Computed values

When HfCu2Rb2S4 (C222, orthorhombic) (uniaxial strain ∥ [001]: +1.5%) is calculated with PET-MAD-S 1.6 (machine-learned potential), the average volume per atom is 24.4 Å3/atom.
When TiCs2Se3 (Cmcm, orthorhombic) (biaxial ε_∥ = +1%, (010) plane) is calculated with PET-MAD-S 1.6 (machine-learned potential), the frequency of the lowest Γ-point optical mode (negative values denote imaginary frequencies) is 34.51 cm^-1.
We ran PET-OMAD-S+D3(BJ) (machine-learned potential) on ordered Ca2SiSe3.5S0.5 (Pm, monoclinic) (biaxial ε_∥ = +1.6%, (100) plane) and found that its E(ε) − E(0) is 2.707 meV/atom and its mean biaxial stress (tension positive) is 1.140 GPa.
When PtZrSi (F-43m, cubic) is calculated with r2SCAN (remark: doubtful), the average κ_L at 300 K is 14.80 W/(m K) and the κ_l,avg (300 K, no isotope scattering) is 15.19 W/(m K).
When RaSrSTe (R3m) is calculated with PET-MAD-S 1.6 (machine-learned potential), the average volume per atom is 36.5 Å3/atom.
We ran r2SCAN on RuNb2TiN2 (Imm2, orthorhombic) and found that its electron-phonon resistivity at 300 K is 59.5 μΩ·cm.
When Mg2PN3 (Cmc21) is calculated with r2SCAN, the average volume per atom is 10.7 Å3/atom. As measured, it has a volume of 10.87 Å³/atom (diffraction).
When AlRhNi2 (P4/mmm, tetragonal) (cell parameters taken from Pt2RhAl) is calculated with PET-OMat-S (machine-learned potential) (remark: without LO-TO splitting), the highest Γ-point phonon frequency is 195 cm^-1.
When Zn4AgInLa6 (I4/mmm, tetragonal) is calculated with r2SCAN, the average volume per atom is 27.5 Å3/atom.
When magnesium dioxide (Immm, orthorhombic) is calculated with vdW-DF3-opt1, the theoretical VBM–CBM gap is 1.48 eV. Experiment gives MgO2 (Pa-3) an optical gap of 4.41 eV (nanostructure, UV-Vis absorption).
When ScNi4In (Cmmm) is calculated with optB86b-vdW, the formation enthalpy is -0.27 eV/atom.
When Al2PtMo5 (P-4m2, tetragonal) is calculated with vdW-DF2, the near-Fermi-level density of states (DOS, window half-width ≈ 0.2 eV) is 0.760 states/eV per atom.